Calculations on Pb(N₃)Cl (P2₁/m) with r2SCAN+rVV10 yield a volume of 16.8 Å³/atom.
With HSE06, we obtain for BaNiO3-type barium titanium sulfide a calculated band gap of 0.06 eV. In experiments on it, the band gap is 0.35 eV (lowest absorption edge in polarised infrared transmission).
With r2SCAN, we obtain for Ti3N2H2 (R-3m) a volume of 8.4 Å³/atom.
With a calculation of effective masses (r2SCAN on HSE06's structure, without spin-orbit coupling), we obtain for Cs₂Al₂As₂O₇ (P3̄m1) a mean hole mass of 8.48 mₑ, a density-of-states mass of the electrons of 1.75 mₑ, an electron mass in the lightest direction of 0.86 mₑ, an electron mass in the heaviest direction of 1.36 mₑ, an electrons' distance to the next band at their edge of 1.15 eV and a density-of-states mass of the holes of 17.88 mₑ.
With r2SCAN, we obtain for LiZrPt₂ (Fm3̄m) a share of sunlight that a flat surface absorbs of 32 %, a plasmonic quality −ε1/ε2 at 633 nm of 0.78, a reflectance at 633 nm of 60 %, a transmittance of daylight through a film 10 nm thick of 48 %, a contrast of the reflectance between polarisations at 633 nm of 0 points and a ratio of the second-greatest to the greatest of the three principal plasma energies of 1.
With r2SCAN, we obtain for Li₂PtBi (F4̄3m) a net moment of 0.00 μB/atom.
Calculations on YTeBr (P2₁/m) with r2SCAN+D4 yield a net moment of 0.00 μB/atom.
With r2SCAN+rVV10, we obtain for Na3LuI6 (C2) an energy of formation of -1.47 eV/atom.
With PBEsol, we obtain for CaPd₂B₂C (I4/mmm) a net moment of 0.00 μB/atom.
With r2SCAN+rVV10, we obtain for AcTe3 (Cmcm) a density of 7.38 g/cm³, an energy above competing phases of 11 meV/atom, a cohesive energy of 4.09 eV/atom and a states at Fermi level of 0.20 per eV per atom.
Calculations on Nb12AlSiSb2 (Fm-3) with PBEsol yield an energy of formation of -0.30 eV/atom.
With r2SCAN+rVV10, we obtain for Cu₂WTe₄ (I4̄2m) a calculated Kane energy of the transition across the least direct gap of 0.50 eV.